2H-CuO2Y (#194), Y-site La (La_Y), 1 in 8 by HSE06 => theoretical maximum bandgap in the neighbourhood of the Fermi energy 3.818 eV, theoretical energy gap between occupied and unoccupied states 3.818 eV [measured: undoped CuO2Y (phase not stated): optical gap = 3.5 eV]
Si4C3Ge (Pmc21), neutral Ge-on-Si antisite (next to 2 C), 32-atom cell by DD-r²SCANH => theoretical maximum bandgap in the neighbourhood of the Fermi energy 1.356 eV, theoretical energy gap between occupied and unoccupied states 1.356 eV
Al2As7Ga4In (#160) by PBE0 => theoretical maximum bandgap in the neighbourhood of the Fermi energy 1.675 eV, theoretical energy gap between occupied and unoccupied states 1.675 eV
AgCNO (#11) by HSE06+D3 => theoretical maximum bandgap in the neighbourhood of the Fermi energy 4.481 eV, theoretical energy gap between occupied and unoccupied states 4.481 eV
rocksalt GaN by PBEsol => theoretical maximum bandgap in the neighbourhood of the Fermi energy 0.546 eV, theoretical energy gap between occupied and unoccupied states 0.546 eV [measured: GaN (2H, P63mc): band gap = 3.44 eV (direct)]
YScO3 (Pnma), Cr substituting for Sc, 1 in 8 by r2SCAN => theoretical maximum bandgap in the neighbourhood of the Fermi energy 3.045 eV, theoretical energy gap between occupied and unoccupied states 3.045 eV [measured: YScO3 (amorphous): band gap = 6.0 eV (film)]
S10Sn4Ti (#164), Sn-site Pb (Pb_Sn) (site 2 of 2), 1 in 16 by HSE06+D3(BJ) (remark: doubtful: the cells may differ in a second way, such as a distortion that only some of them made, so their differences needn't come from the stated change) => theoretical maximum bandgap in the neighbourhood of the Fermi energy 1.037 eV, theoretical energy gap between occupied and unoccupied states 1.037 eV
CsIO3 (Pmn21) by HSE06 => theoretical maximum bandgap in the neighbourhood of the Fermi energy 4.475 eV, theoretical energy gap between occupied and unoccupied states 4.475 eV [measured: CsIO3 (R3m): band gap = 4.2 eV (powder)]
AgCd2GaS4 (Pmn21) by PBE0 => theoretical maximum bandgap in the neighbourhood of the Fermi energy 2.895 eV, theoretical energy gap between occupied and unoccupied states 2.895 eV [measured: optical gap = 2.15 eV (orthorhombic, 300 K)]
ZrGeO4 (I41/amd) by N12 => theoretical maximum bandgap in the neighbourhood of the Fermi energy 4.595 eV, theoretical energy gap between occupied and unoccupied states 4.595 eV
Tl2Hg3Se4 (C2/c), neutral Tl vacancy, 36-atom cell by BEEF-vdW => theoretical maximum bandgap in the neighbourhood of the Fermi energy 1.196 eV, theoretical energy gap between occupied and unoccupied states 0.000 eV [measured: undoped Tl2Hg3Se4 (C2/c): optical gap = 1.57 eV (at an unstated temperature)]
AlBeGaSe4 (#82) by r²SCANh => theoretical maximum bandgap in the neighbourhood of the Fermi energy 2.901 eV, theoretical energy gap between occupied and unoccupied states 2.901 eV
In3Ga2N5 (I-4m2) by HSE06 => theoretical maximum bandgap in the neighbourhood of the Fermi energy 1.144 eV, theoretical energy gap between occupied and unoccupied states 1.144 eV
InGa3AlN5 (R3m) by DD-r²SCANH => theoretical maximum bandgap in the neighbourhood of the Fermi energy 2.504 eV, theoretical energy gap between occupied and unoccupied states 2.504 eV
ZnGa2SnN4 (Pmm2), V substituting for Sn, 1 in 4 by HISS (remark: doubtful) => theoretical maximum bandgap in the neighbourhood of the Fermi energy 2.125 eV
Al2AsIn3Sb4 (#119) by r2SCAN => theoretical maximum bandgap in the neighbourhood of the Fermi energy 0.440 eV, theoretical energy gap between occupied and unoccupied states 0.440 eV
AlAs2In5Sb4 (#6), neutral vacancy on the In sublattice (V_In) (site 4 of 5), 24-atom cell by r2SCAN => theoretical maximum bandgap in the neighbourhood of the Fermi energy 0.327 eV, theoretical energy gap between occupied and unoccupied states 0.000 eV
RuAl2 (I4/mmm) by HISS => theoretical maximum bandgap in the neighbourhood of the Fermi energy 0.752 eV, theoretical energy gap between occupied and unoccupied states 0.752 eV [measured: RuAl2 (Fddd): band gap = 0.3 eV (polycrystal, 95% dense, Arrhenius fit of resistivity above 500 K)]
Pb2SeTe (#123), Se-site Br (Br_Se) (site 1 of 2), 1 in 6 by HSE06 (remark: doubtful) => theoretical maximum bandgap in the neighbourhood of the Fermi energy 0.578 eV [measured: undoped PbSe0.5Te0.5 (alloy, Fm-3m): band gap = 0.3 eV (300 K, optical gap)]
S6Se4Sn5 (#8), Sn-site In (In_Sn) (next to 6 S), 1 in 10 by optB86b-vdW => theoretical maximum bandgap in the neighbourhood of the Fermi energy 0.827 eV, theoretical energy gap between occupied and unoccupied states 0.000 eV [measured: undoped SnS1.2Se0.8 (alloy, P-3m1): optical gap = 1.71 eV (300 K, piezoreflectance)]
La2CN3Cl (Cmmm) by HSEsol => theoretical maximum bandgap in the neighbourhood of the Fermi energy 2.676 eV, theoretical energy gap between occupied and unoccupied states 2.676 eV
BaBr2H4O2 (#15), O-site S (S_O), 1 in 16 by HSE06 => theoretical maximum bandgap in the neighbourhood of the Fermi energy 5.593 eV, theoretical energy gap between occupied and unoccupied states 5.593 eV
BaLi2SiTe4 (#121), neutral Si-on-Li antisite (Si_Li), 32-atom cell by vdW-DF-cx => theoretical maximum bandgap in the neighbourhood of the Fermi energy 0.758 eV, theoretical energy gap between occupied and unoccupied states 0.000 eV
LiSe2V (#160), vanadium-site Fe (Fe_V), 1 in 7 by HSE06 (remark: doubtful) => theoretical maximum bandgap in the neighbourhood of the Fermi energy 1.337 eV, theoretical energy gap between occupied and unoccupied states 1.337 eV, net μ_spin per cell 5 μB, maximum spin magnetic moment on a single atom 3.782 μB